Calculated properties

Q: What does vdW-DF-cx give for tetragonal V5Si3?
A: The ΔHf is -0.61 eV atom⁻¹.
In experiments on V5Si3 (I4/mcm), the formation enthalpy is -400 kJ/mol (298 K).

Task: estimate the B3LYP result for Cs2CO3 [No. 14] (remark: it relaxed far from the starting structure).
Answer: cell volume per atom 23.1 A^3/atom
In the lab, it shows a volume of 21.21 Å³/atom (diffraction).

Q: What does revPBE+D3 give for Be2C [Fm-3m]?
A: The cell volume per atom is 6.4 A^3/atom.
As measured, it has a volume of 6.77 Å³/atom (diffraction).

Q: What does r2SCAN+D4 give for CsCl-type RuAl?
A: The C33 is 355 GPa, the C44 is 138 GPa and the C66 is 138 GPa.

Task: estimate the SCAN result for Cs2KMnF6 [Fm-3m].
Answer: K0 42 GPa

Q: What does DFT-PBEsol give for orthorhombic SrZrO3 [No. 62]?
A: The lattice constant a is 5.815 angstrom, the unit cell dimension b is 8.162 angstrom and the c is 5.758 angstrom.
Measurements on it find a = 4.101 Å (perovskite, on the paper's own axes).

Task: estimate the B3LYP result for K2Ce(PO4)2 [I41/amd] (on the r2SCAN structure).
Answer: calculated min. direct gap 3.39 eV
Experimentally, K2Ce(PO4)2 (P21/c) has a band gap of 2.46 eV (optical absorption).

Q: What does revPBE give for CdCl2-type CoCl2 (remark: it relaxed far from the starting structure)?
A: The lattice constant a is 3.612 angstrom and the c is 23.604 angstrom.
In the lab, CoCl2 (R-3m) shows a = 3.553, c = 17.39 Å (CdCl2 type).